Crystal	Symmetry	System	Theory	Result	observed
AlBN2	R3m	-	DFT (PBEsol)	a 2.847 Å; c-axis length 14.01 Å; density ρ 3.333 g/cm3; average nearest-neighbor distance 1.642 Å	-
L12 TaCo3	-	-	DFT (PBEsol)	a 3.589 Å; density ρ 12.85 g/cm3; average nearest-neighbor distance 2.538 Å; shortest bond length from Ta to its first coordination sphere 2.538 Å; first-shell Ta bond distance (max.) 2.538 Å	a = 3.647 Å (α, fcc), density = 12.25 g/cm³ (α, Cu3Au type, X-ray density, metastable phase, X-ray diffraction)
TiHfCN	P4/mmm	-	DFT (PBEsol)	a 3.111 Å; c-axis length 4.453 Å; density ρ 9.727 g/cm3; average nearest-neighbor distance 2.200 Å	-
D022 tantalum trialuminide	-	-	DFT (PBEsol)	a 3.829 Å; c-axis length 8.501 Å; density ρ 6.978 g/cm3; average nearest-neighbor distance 2.708 Å; shortest bond length from Ta to its first coordination sphere 2.708 Å; first-shell Ta bond distance (max.) 2.861 Å	a = 3.84, c = 8.56 Å (DO22), density = 7.02 g/cm³ (298 K)
GaBPSb	P3m1	at 1.5 GPa	DFT (PBEsol)	a 3.721 Å; c-axis length 6.237 Å; density ρ 5.178 g/cm3; average nearest-neighbor distance 2.138 Å; shortest bond length from P to its first coordination sphere 1.974 Å; first-shell P bond distance (max.) 1.974 Å	-
BN	P-6m2	+1.5% biaxial strain in the (0001) plane	rev-vdW-DF2	a 2.549 Å; c-axis length 6.495 Å; density ρ 2.254 g/cm3; average nearest-neighbor distance 1.472 Å; shortest bond length from B to its first coordination sphere 1.472 Å; first-shell B bond distance (max.) 1.472 Å	unstrained BN (zincblende, F-43m): density = 3.45 g/cm³ (experimental, not X-ray); unstrained BN (α, hexagonal, P-6m2): a = 2.504, c = 6.661 Å
Ti4Al2CN	P-3m1	-	DFT (PBEsol)	a 3.004 Å; c-axis length 13.55 Å; density ρ 4.255 g/cm3; average nearest-neighbor distance 2.263 Å	Ti2AlC0.5N0.5 (alloy, 211 MAX phase, P63/mmc): density = 4.2 g/cm³
HfSiC2	R3m	-	DFT (PBEsol)	a 3.288 Å; c-axis length 16.71 Å; density ρ 7.339 g/cm3; average nearest-neighbor distance 1.965 Å; shortest bond length from Si to its first coordination sphere 1.888 Å; first-shell Si bond distance (max.) 1.983 Å	-
rock-salt NaF	Fm-3m	-	DFT (PBEsol)	a 4.646 Å; density ρ 2.782 g/cm3; average nearest-neighbor distance 2.323 Å; shortest bond length from F to its first coordination sphere 2.323 Å; first-shell F bond distance (max.) 2.323 Å	a = 4.63 Å (NaCl type), density = 2.8 g/cm³ (villiaumite, mineral specific gravity)
c-boron phosphide	-	pressurized to 10 GPa	DFT (PBEsol)	a 4.441 Å; density ρ 3.169 g/cm3; average nearest-neighbor distance 1.923 Å; shortest bond length from B to its first coordination sphere 1.923 Å; first-shell B bond distance (max.) 1.923 Å; relative volume change -5.199 %	BP (cubic, F-43m) at ambient pressure: density = 2.97 g/cm³; BP (zincblende, F-43m) at ambient pressure: a = 4.538 Å (298 K)
L12 Pd3Sn	Pm-3m	-	DFT (PBEsol)	a 3.975 Å; density ρ 11.58 g/cm3; average nearest-neighbor distance 2.810 Å	a = 3.967 Å (diffraction)
B2NAs	P-4m2	-3% [110] uniaxial strain	DFT (r2SCAN)	a 2.957 Å; c-axis length 4.303 Å; density ρ 4.883 g/cm3; average nearest-neighbor distance 1.771 Å; shortest bond length from As to its first coordination sphere 1.971 Å; first-shell As bond distance (max.) 1.971 Å	-
wurtzite ZnS	P63mc	-3% uniaxial strain along [0001]	DFT (PBEsol)	a 3.813 Å; c-axis length 6.025 Å; density ρ 4.265 g/cm3; average nearest-neighbor distance 2.300 Å; shortest bond length from S to its first coordination sphere 2.300 Å; first-shell S bond distance (max.) 2.314 Å	unstrained ZnS (wurtzite 2H, P63mc): density = 4.09 g/cm³ (X-ray density); unstrained ZnS (wurtzite, P63mc): a = 3.814, c = 6.257 Å
GaAl2P3	I-4m2	-	DFT (PBEsol)	a 3.865 Å; c-axis length 16.36 Å; density ρ 2.945 g/cm3; average nearest-neighbor distance 2.364 Å	-
otavite (cadmium carbonate)	R-3c	-0.75% [0001] uniaxial strain	DFT (PBEsol)	a 4.962 Å; c-axis length 16.10 Å; density ρ 5.005 g/cm3; average nearest-neighbor distance 1.492 Å; shortest bond length from Cd to its first coordination sphere 2.295 Å; first-shell Cd bond distance (max.) 2.295 Å	unstrained CdCO3 (R-3c): a = 4.92, c = 16.295 Å (powder XRD); unstrained CdCO3 (otavite, R-3c): density = 5.03 g/cm³ (calculated from X-ray cell)
2H-CuInO2	P63/mmc	at 8 GPa	DFT (PBEsol)	a 3.224 Å; c-axis length 11.50 Å; density ρ 6.752 g/cm3; average nearest-neighbor distance 1.889 Å; shortest bond length from Cu to its first coordination sphere 1.803 Å; first-shell Cu bond distance (max.) 1.803 Å	-